Computed values

- zinc-blende GaSb in #216: DFT (PBE) cell volume per atom 30 A^3/atom
- zinc-blende ZnS in F-43m, at 5 GPa: DFT (PBEsol) cell volume per atom 18 A^3/atom [experiment: ZnS (F-43m) at ambient pressure: volume 19.84 Å³/atom (diffraction)]
- zinc-blende ZnO, +1.5% biaxial strain in the (001) plane: Tersoff (force field) cell volume per atom 12 A^3/atom [experiment: unstrained ZnO (P63mc): volume 11.80 Å³/atom (diffraction)]
- CsCl-type RbI: DFT (PBEsol) cell volume per atom 41 A^3/atom [experiment: RbI (Fm-3m): volume 49.47 Å³/atom (diffraction)]
- rock-salt SnSb in Fm-3m: DFT (PBE) cell volume per atom 30 A^3/atom [experiment: volume 28.79 Å³/atom (diffraction)]
- Ir3Ag in P4/mmm: DFT (PBEsol) cell volume per atom 15 A^3/atom
- zinc-blende AlP, at 4.5 GPa: GFN1-xTB (tight binding) cell volume per atom 20 A^3/atom
- rock-salt ZrC in Fm-3m, +1.5% biaxial strain in the (001) plane: rev-vdW-DF2 cell volume per atom 13 A^3/atom [experiment: unstrained ZrC (Fm-3m): volume 12.98 Å³/atom (298 K, diffraction)]
- TaNbC<sub>2</sub> in #187: DFT-LDA cell volume per atom 11 A^3/atom
- Zn<sub>2</sub>STe in #160: PBE+U cell volume per atom 24 A^3/atom
- rock-salt TiN in #225, +3.6% uniaxial strain along [001]: MEAM (force field) cell volume per atom 10 A^3/atom [experiment: unstrained TiN (Fm-3m): volume 9.51 Å³/atom (diffraction)]
- AlB<sub>2</sub>N<sub>2</sub>P in #119: rev-vdW-DF2 cell volume per atom 9 A^3/atom
- cubic SrF<sub>2</sub>: PET-MAD-S 1.6 (machine-learned potential) cell volume per atom 16 A^3/atom [experiment: volume 16.26 Å³/atom (diffraction)]
- NaInO<sub>2</sub> in #166: DFT (PBEsol) cell volume per atom 15 A^3/atom
- AuIn<sub>2</sub> in #225, +1.6% biaxial strain in the (001) plane: PET-OMat-S (machine-learned potential) cell volume per atom 25 A^3/atom [experiment: unstrained AuIn2 (Fm-3m): volume 22.91 Å³/atom (diffraction)]
- CdHgSSe in #156: PET-OMAD-S (machine-learned potential) cell volume per atom 27 A^3/atom
- D022 TiAl<sub>3</sub>, -0.75% biaxial strain in the (001) plane: SevenNet-l3i5 (machine-learned potential) cell volume per atom 16 A^3/atom
- zinc-blende BP: PET-MAD-S 1.6 (machine-learned potential) cell volume per atom 12 A^3/atom [experiment: volume 11.68 Å³/atom (diffraction)]
- zinc-blende AlAs in F-43m, -2.4% uniaxial strain along [110]: PET-OMAD-S (machine-learned potential) cell volume per atom 23 A^3/atom [experiment: unstrained AlAs (F-43m): volume 22.67 Å³/atom (diffraction)]
- CdPbSe2 in P-4m2: PET-MAD-S 1.6 (machine-learned potential) cell volume per atom 34 A^3/atom
- CoAl in #166: DFT (PBEsol) cell volume per atom 11 A^3/atom
- vacancy-ordered double perovskite Cs<sub>2</sub>HfI<sub>6</sub>: optB88-vdW cell volume per atom 44 A^3/atom [experiment: volume 43.46 Å³/atom (diffraction)]
- CaCP2 in R-3m: DFT (PBEsol) cell volume per atom 26 A^3/atom
- alpha-MgH<sub>2</sub>: rev-vdW-DF2 cell volume per atom 10 A^3/atom [experiment: volume 10.27 Å³/atom (diffraction)]